First-principles data

In2GaAlP3Sb (space group Cm), +2% biaxial strain in the (001) plane
functional: optB88-vdW
cell volume per atom: 26.4 Å³ per atom

RbBeBr2Cl (space group Cmc21)
functional: PBEsol
cell volume per atom: 30.3 Å³ per atom

SnPtS3Se (space group Cm), +1% uniaxial strain along [001]
functional: rVV10
cell volume per atom: 22.7 Å³ per atom

CaZn5O6 (calcium zinc oxide) (space group C222)
functional: rigid-ion Morse (force field)
cell volume per atom: 12.6 Å³ per atom

Mg5S3SeTe (space group Imm2), at 0.5 GPa
functional: LDA
cell volume per atom: 24.7 Å³ per atom

Au2CdSnTe4 (gold cadmium tin telluride) (space group I-42m)
functional: HSE06
cell volume per atom: 33.2 Å³ per atom

Ti6Zn2C (space group P-62m)
functional: PBEsol
cell volume per atom: 14.3 Å³ per atom

intermetallic AuGa (space group I41/amd)
functional: PET-OMAD-S (machine-learned potential)
cell volume per atom: 16.7 Å³ per atom
measured: AuGa (Pnma): volume = 17.14 Å³/atom (diffraction)

intermetallic Ti3Bi (space group Pm-3n)
functional: PBEsol
cell volume per atom: 17.9 Å³ per atom

CdZn2HgSeTe3 (space group Cm), +2% biaxial strain in the (001) plane
functional: Stillinger-Weber (force field)
cell volume per atom: 30.0 Å³ per atom

W2Mo3C5 (space group P-6m2)
functional: LDA
cell volume per atom: 10.1 Å³ per atom

CsAuCdSe2 (cesium gold cadmium selenide) (space group Cmme), +1.5% biaxial strain in the (001) plane
functional: PET-OMAD-S (machine-learned potential)
cell volume per atom: 30.2 Å³ per atom